formula	space group	system	theory	remark	theoretical minimum direct energy gap [eV]	observed
galena (lead sulphide)	-	(001) surface, 5.9 Å film	HSEsol	-	2.214	bulk PbS (rocksalt, Fm-3m): smallest direct gap 0.41 eV (300 K, direct)
WSeTe	P-3m1, #164	two-dimensional crystal, 4 layers	PBE+rVV10L	-	1.397	-
magnesium germanium diphosphide (010)	Pna2_1, #33	12.2 Å film	HSE06	-	2.420	bulk MgGeP2 (sphalerite, F-43m): band gap 2.0 eV
Ge5STe4	Cm, #8	-	HSE06	-	0.953	-
Ga4PAs2Sb (010)	Cm, #8	10.3 Å film	PBE	-	0.767	-
Bi3SbTe6	Pm, #6	two-dimensional crystal, 2 layers	HSE06@PBE	-	0.786	-
Ge2SSe	Pmc2_1, #26	-	HSE06@PBE	-	1.719	Ge2SSe (alloy, Pnma): smallest direct gap 1.38 eV (polarised absorption and photoreflectance)
lithium zirconium nitride (10-11)	P-3m1, #164	5.0 Å film	r2SCAN	-	1.944	-
CSi2 (110)	Imma, #74	6.4 Å film	PBE	doubtful: the gap is so narrow that the bands may be crossed or inverted	0.309	-
ScInAlN3 (010)	Imm2, #44	8.9 Å film	WC	-	1.602	-
Ga2AlSb3 (100)	Imm2, #44	6.5 Å film	r2SCAN	-	0.718	-
BaClBr	P4/nmm	(100) surface, 4.9 Å film	PBE0@PBE	-	7.238	-
MgCdSe2 (11-20)	P3m1, #156	6.5 Å film	HSE06@PBE	-	2.984	-
In2AlSb3 (100)	I-4m2, #119	6.9 Å film	PBE	-	0.613	-
Sn2SSe	Amm2, #38	two-dimensional crystal, 4 layers	HSE06@PBE	doubtful	0.888	-
α-quartz germanium oxide (0001)	P3_221, #154	7.5 Å film	LDA	-	2.920	bulk GeO2 (hexagonal, quartz type, P3121): band gap 6.6 eV